First-principles data

Within PBE, BiCrO3 (R32) is found to have a net magnetic moment μ of 0.6 μ_B/atom. In the lab, BiCrO3 (C2/c) shows a saturation moment per atom of 0.01 μB (in a saturating field, approximate weak net moment of antiferromagnet, below 120 K).

fct FePt was studied in BLYP, where its net magnetic moment μ equals 1.6 μ_B/atom. In experiments on FePt (P4/mmm), the net moment is 1.7 μB/atom.